| Crystal | Symmetry | System | Method | Remark | Result | measured |
|---|---|---|---|---|---|---|
| Pb2CdSSe2(010) | Imm2, No. 44 | film 8.9 angstroms in thickness | DFT-LDA | doubtful: it includes the strain energy of another functional's geometry | surface energy σ 0.36 J m⁻² | - |
| Ga4NPAs2 | P-4m2, No. 115 | neutral N on the P site, 32-atom host supercell, chemical potentials taken from the elemental phases | PET-OMat-S (machine-learned potential) | - | formation enthalpy 0.84 eV | - |
| Fe5Sn | P-3m1 | (10-10) surface, 3.5 Å film | r2SCAN meta-GGA | - | surface energy σ 2.14 J m⁻² | - |
| Zr2TaGe6 | C222, No. 21 | - | DFT (PBEsol) | - | ΔEf -0.54 eV per atom | - |
| Ba2Au3CuAs4 | C222 | Ag substituting for Au (5-fold site), 1 in 9 | PET-OMAD-S (machine-learned potential) | - | substitutional energy 0.34 eV | - |
| Ag7Cu2 | C2/m, No. 12 | - | PET-OMat-S (machine-learned potential) | - | ΔEf 0.04 eV per atom | - |
| Ag4Zn5 | - | (100)-oriented film, parent-cubic {110} orientation, thickness of about 8 Å, with replacement of the outermost silver by copper | HSE06 hybrid DFT | - | E_vac − EF 4.02 eV | - |
| Ba2ZnBi2(100) | Cmc2_1, No. 36 | film 9.7 angstroms in thickness | LDA (VWN) | doubtful: it includes the strain energy of another functional's geometry | surface energy σ 0.66 J m⁻² | - |
| Ta3Mo4(10-11) | R-3m, No. 166 | film 11.4 angstroms in thickness | DFT (PBEsol) | - | calculated energy band gap 0.00 eV | - |
| BaMgSnAs2(100) | Cmc2_1, No. 36 | film 6.8 angstroms in thickness | r2SCAN meta-GGA | - | density of states within about 0.2 eV of the Fermi energy 0.221 states/eV per atom | - |
| Zr5Ta3C4 | Cm, No. 8 | - | DFT-LDA | - | calculated energy band gap 0.00 eV | - |
| Sc3NiAu2 | P4/mmm, No. 123 | Cd incorporated on the Au sublattice, 1 of 8 replaced | r2SCAN meta-GGA | - | density of states within about 0.4 eV of the Fermi energy 0.702 states/eV per atom | - |
| InGaSe2 | Pmm2, No. 25 | freestanding sheet, N = 2 layers | HSE06+D3 | - | electron affinity (EA) 4.03 eV | - |
| ScAu8Ga2 | P-1 | (010) surface, 9.8 Å film | HSE06 hybrid DFT | - | E_vac − EF 4.88 eV | - |
| ZrAu3(100) | Pmmn, No. 59 | film 4.8 angstroms in thickness | r²SCAN+SOC | - | E_vac − EF 4.58 eV | - |
| Zr2ZnSi(010) | Amm2, No. 38 | film 9.5 angstroms in thickness | rev-vdW-DF2 | doubtful: it includes the strain energy of another functional's geometry | surface energy σ 2.27 J m⁻² | - |
| Hg2Zn5S6Te | R3m, No. 160 | Bi incorporated on the S sublattice (site 2 of 6), 1 of 18 replaced | GAM | doubtful: it includes the strain energy of another functional's geometry | substitutional energy 1.98 eV | - |
| Li2SrSe2 | P-3m1, No. 164 | - | SG4 | - | me* 0.61 m0 | - |
| Cs2Rh2NiS4 | - | (110)-oriented film, ~8 Å thick, indexed on the ordered crystal's axes, outermost S replaced by Se | BEEF-vdW | - | E_vac − EF 4.02 eV | - |
| BiSb3SeTe5 | Pm, No. 6 | - | rev-vdW-DF2 | - | spectral reflectance at 589 nm 74.82 %; n(589 nm) 3.895; 589 nm extinction coefficient 6.157; n(193 nm) 1.634; 193 nm extinction coefficient 1.306 | - |
| IrCo2Pt | P4/nmm, No. 129 | - | DFT (PBEsol) | - | mean atomic volume 12.6 Å³ per atom | - |
| Ba6IrPt(10-10) | R-3, No. 148 | film 11.0 angstroms in thickness | HSE06 hybrid DFT | - | calculated energy band gap 0.00 eV | - |
| rutile-type iridium dioxide | - | neutral H interstitial, Ir-rich environment, 24 atoms per supercell | r2SCAN meta-GGA | - | formation enthalpy 0.06 eV | - |
| SmNbO4 | C2/c | - | r2SCAN meta-GGA | - | calculated energy band gap 0.95 eV | band gap 4.95 eV (monoclinic fergusonite, powder, UV-vis diffuse reflectance) |
| MnIr3Al2(10-10) | P-3m1, No. 164 | film 14.7 angstroms in thickness | HSE06 hybrid DFT | doubtful: it includes the strain energy of another functional's geometry | surface energy σ 2.82 J m⁻² | - |
| Pd3PtSi4 | Pm, No. 6 | - | DFT-LDA | doubtful: it includes the strain energy of another functional's geometry | ΔEf -0.64 eV per atom | - |
| Mn3WO6 | R3, No. 146 | - | r2SCAN meta-GGA | - | largest atomic spin magnetic moment 4.266 μB | ordered moment 4.2 μB (Ni3TeO6-type, for Mn, 5 K, neutron powder diffraction) |
| Rb2CuTaSe4 | P-1, No. 2 | Zn incorporated on the Cu sublattice, 1 of 4 replaced | N12 | - | total magnetic moment per cell 0.995 μB; largest atomic spin magnetic moment 0.217 μB | - |
| alpha-Ga4GeO8 | C2/m, No. 12 | S incorporated on the O sublattice (next to 1 Ga and 2 Ge), 1 of 24 replaced | CAM-B3LYP | - | calculated max. energy gap near EF 6.828 eV; calculated energy separation between the highest filled and lowest empty states 6.828 eV | - |
| Mg3AlB8 | P6/mmm, No. 191 | neutral B on the Al site, supercell size: 48 atoms | DFT (PBEsol) | - | density of states within about 0.4 eV of the Fermi energy 0.203 states/eV per atom | - |
| LiCNS | Pnma | (010) surface, 5.4 Å film | vdW-DF3-opt2 | doubtful: it includes the strain energy of another functional's geometry | surface energy σ 0.28 J m⁻² | - |
| manganese carbodiimide (MnCN2) | R-3m, No. 166 | - | OFR2 | - | largest atomic spin magnetic moment 4.357 μB | - |